First-principles data

With evGW0@r2SCAN, we obtain for orthorhombic BeCdSe2 (Pmn2_1) a computed band gap of 2.79 eV. Calculations on Mg2SnZn2Te5 (Imm2) (on the lattice of Cd2SnZn2Te5) with HSE06 yield a computed band gap of 1.55 eV. With PBEsol, we obtain for monoclinic HgZn2SeTe2 (P2) a computed band gap of 0.00 eV. Calculations on CaBi2SnO6 (R3) (+1% uniaxial strain along [11-20], other dimensions held) with HSE12 yield a computed band gap of 4.74 eV. Calculations on tetragonal MgZn4Se2Te3 (I-4m2) (+1.2% uniaxial strain along [001]) with HISS+SOC yield a computed band gap of 2.10 eV. With HSE06, we obtain for orthorhombic CuSi (Immm) a computed band gap of 0.00 eV. In the lab, SnO2 (rutile, P42/mnm) shows a band gap of 3.8 eV (powder, UV-vis-NIR diffuse reflectance). Calculations on orthorhombic SnO2 (tin dioxide) (Pbca) with HSE06 yield a computed band gap of 3.11 eV. With WC, we obtain for FrLuS2 (P63/mmc) a computed band gap of 1.92 eV. With LDA, we obtain for SrRhSn (P4/nmm) (+3% uniaxial strain along [110]) a computed band gap of 0.00 eV. Calculations on cubic Ti3Mo5 (Im-3m) with optB88-vdW yield a computed band gap of 0.00 eV. With BEEF-vdW, we obtain for tetragonal MgHgSe2 (I-42d) a computed band gap of 0.76 eV. Calculations on ScAl2CNO (R-3m) with TASK yield a computed band gap of 0.79 eV. Calculations on tetragonal MgZnCdHgSe4 (I-4) with GW (G0W0@r2SCAN) yield a computed band gap of 1.83 eV. With HSE06, we obtain for CuInAl3GaSe8 (R3m) a computed band gap of 0.96 eV. Calculations on tetragonal In2AlP2As (I-4m2) (+1.6% biaxial strain in the (001) plane, other dimensions held) with M06-SX yield a computed band gap of 1.63 eV. Calculations on tetragonal Rh2CuSi2 (P4/mbm) with PBEsol yield a computed band gap of 0.00 eV. Calculations on rhombohedral MgZnSeTe (R3m) (+1.6% biaxial strain in the (0001) plane) with MGGAC yield a computed band gap of 3.05 eV. Calculations on tetragonal RuIn3 (P4_2/mnm) with rMS-RPBEl (remark: doubtful: the cell isn't fully relaxed) yield a computed band gap of 0.30 eV. With EV93, we obtain for tetragonal BaMg2H6 (P4/mmm) a computed band gap of 3.11 eV. With HSE06, we obtain for rhombohedral PbTiO3 (lead titanate) (R3c) a computed band gap of 3.28 eV. In experiments on Ag2GeS3 (Cmc21), the band gap is 2.04 eV (powder, UV-vis diffuse reflectance). With HSE06, we obtain for monoclinic Ag2GeS3 (Cc) a computed band gap of 1.57 eV. With PBEsol, we obtain for rhombohedral ZnGePAs (R3m) (at 2 GPa) a computed band gap of 0.00 eV. Calculations on cubic Pd3Al (Pm-3m) with LDA yield a computed band gap of 0.00 eV. Calculations on rhombohedral K3AuC4N4 (R3c) with HSE06 (remark: doubtful: the cell isn't fully relaxed) yield a computed band gap of 5.76 eV. Calculations on monoclinic PbWO5 (Cm) (on the lattice of SnWO5) with HSE06 yield a computed band gap of 2.56 eV. Experiment gives Sb2Se1.5Te1.5 (alloy) an optical gap of 0.09 eV (optical properties). With HLE17, we obtain for monoclinic Sb4Se3Te3 (Cm) a computed band gap of 0.42 eV. With HSE06, we obtain for tetragonal Cs2BaCl4 (I4/mmm) a computed band gap of 5.86 eV. Calculations on BaCaCu (P4/nmm) with HSEsol+SOC yield a computed band gap of 0.00 eV. Calculations on TaAu5 (P-62m) with LDA yield a computed band gap of 0.00 eV. With r2SCAN, we obtain for rhombohedral GeSi7C2 (R3m) (-3% biaxial strain in the (0001) plane) a computed band gap of 0.00 eV. With SCAN, we obtain for trigonal V6N (P-31m) (on the lattice of Ti6N) a computed band gap of 0.00 eV. Calculations on rhombohedral AgNa2BiBr6 (R3) (on the lattice of KNa2BiBr6) with HSE06 yield a computed band gap of 3.21 eV.